Computed values

Formula & Space group & Theory & Resistivity ρ at 300 K [micro-ohm cm] & lab value \\
\hline
In3Pt2 & P-3m1, No. 164 & DFT (PBEsol) & 10 & - \\
rock-salt neodymium monoantimonide & - & r2SCAN meta-GGA & 27 & - \\
Ti4C3N & R-3m, No. 166 & DFT (PBEsol) & 13 & - \\
Y5GeS4 & I4/m, No. 87 & DFT (PBEsol) & 22 & - \\
NbHf3C2N2 & R-3m, No. 166 & r2SCAN meta-GGA & 23 & - \\
ZrScN2 & P4/mmm, No. 123 & DFT (PBEsol) & 10 & - \\
V2GeC MAX phase & - & r2SCAN meta-GGA & 29 & resistivity 21 μΩ cm (295 K) \\
zirconium sulfocarbide MAX phase & - & r2SCAN meta-GGA & 16 & resistivity 176 μΩ cm (211 MAX phase, hexagonal, ceramic, 99.2% dense, 293.15 K, four-probe) \\
alpha-ThSi2-type lanthanum digermanide & - & DFT (PBEsol) & 36 & LaGe2 (phase not stated): resistivity 87 μΩ cm (298 K) \\
Al3Cu7Th2 & P2/m, No. 10 & r2SCAN meta-GGA & 25 & - \\
ZnTi4N2 & Cmcm, No. 63 & r2SCAN meta-GGA & 30 & - \\
RhTaSi & Pnma, No. 62 & r2SCAN meta-GGA & 55 & - \\
Hf5ScN6 & C2/m, No. 12 & r2SCAN meta-GGA & 16 & - \\
Cu4Sc3Si4 & Immm, No. 71 & r2SCAN meta-GGA & 17 & - \\
Sn3Hg3Dy2 & Pmmm, No. 47 & DFT (PBEsol) & 22 & - \\
Rh5BaAs3 & Cmcm, No. 63 & DFT (PBEsol) & 102 & - \\
ScPdGe & P-62m & r2SCAN meta-GGA & 49 & - \\
ScTb6S8 & Fm-3m, No. 225 & r2SCAN meta-GGA & 29 & - \\
Ti2Hf & P6/mmm, No. 191 & DFT (PBEsol) & 45 & - \\
BaPd5Sn3 & Cmcm & r2SCAN meta-GGA & 46 & - \\
hexagonal palladium monotelluride & - & r2SCAN meta-GGA & 29 & resistivity 61.7 μΩ cm (NiAs-type hexagonal, single crystal, 300 K, four-probe resistivity) \\
Hf4AlN3 & P63/mmc, No. 194 & r2SCAN meta-GGA & 49 & - \\
Nb2Ta4C5 & C2/m, No. 12 & r2SCAN meta-GGA & 34 & - \\
CaNi6Si4 & P-6m2 & r2SCAN meta-GGA & 26 & - \\
Nb3ZrC4 & R-3m, No. 166 & DFT (PBEsol) & 26 & - \\
Al13Fe3 & R3c, No. 161 & r2SCAN meta-GGA & 187 & - \\
hcp elemental magnesium & P63/mmc, No. 194 & r2SCAN meta-GGA & 4 & resistivity 4.47 μΩ cm (hcp, 293 K) \\